Simulation summary

Co2Ni3 in C2/m | MEAM (force field) | bulk modulus B0 198 GPa
Ge3SiC in C2/m | DFT-PBEsol | D(E) averaged from about 0.4 eV below to about 0.4 eV above EF 0.109 states/eV per atom
AgLaZn2 in Pnma | BLYP (remark: doubtful: it includes the strain energy of another functional's geometry) | E_form -0.34 eV/atom
CuPd8, (110) slab, ≈12-Å-thick layer, film plane {100} in the underlying cubic frame, outermost Pd exchanged for Ni | DFT-HSE06 | work function 4.06 eV
HgTe5Zn4 in Imm2 | DFT (LDA) | electron effective mass m* 0.05 m_0
Si3Ti2 in P63/mmc, neutral V_Ti, supercell of 40 atoms | DFT (LDA) | D(E) averaged from about 0.4 eV below to about 0.4 eV above EF 0.577 states/eV per atom
BaSr2Sc2O6 in I4/mmm, neutral Sc-on-Sr antisite, 33-atom cell, from the pure elements | DFT-PBEsol | E_f 0.72 eV
CoFeTiV in F-43m, neutral Vac_Fe, relative to the pure elements, supercell of 32 atoms | DFT-PBEsol | E_f 1.30 eV
P3Pd3Sr2 in Immm | DFT-r2SCAN | a 4.201 angstrom | unit-cell edge length b 4.245 angstrom | length of lattice vector c 34.34 angstrom [measured: a = 4.199, b = 4.212, c = 34.227 Å (diffraction, on the paper's own axes)]
GeMn3Ta2 in P63/mmc, neutral V_Ge, relative to the pure elements, supercell of 36 atoms | DFT-HSE06 (remark: doubtful: it includes the strain energy of another functional's geometry) | E_f 2.37 eV
Ba3O8SrV2 in Amm2 | DFT-r2SCAN | E_form -3.00 eV/atom
BiSn2Sr2, (110) slab, about 9 Å thick, orientation given in the ordered crystal's axes, with germanium in place of the outermost tin | DFT-PBEsol | mean nearest-neighbour distance 2.987 angstrom | geometric thickness (center to center of the outermost atoms) 7.235 angstrom | shortest interatomic distance between a substituted site and the remainder of the film 2.607 angstrom
discandium carbide in P-3m1, Ta_Sc, substitution level 1/18 | r²SCAN+SOC | D(E) averaged from about 0.4 eV below to about 0.4 eV above EF 0.763 states/eV per atom
L12 AuCu3 in Pm-3m, Ni substituting for Au, 1 in 8 | DFT-HSE06 | D(E) averaged from about 0.4 eV below to about 0.4 eV above EF 0.217 states/eV per atom
Ag2I6Te in P-31m, free-standing 2D crystal, 1L | r²SCAN+D3(BJ) | valence band maximum below the vacuum level 6.05 eV
fluorite-type PtSn2, Nb_Sn, substitution level 1/16 | PET-OMat-S (machine-learned potential) | substitutional energy 0.09 eV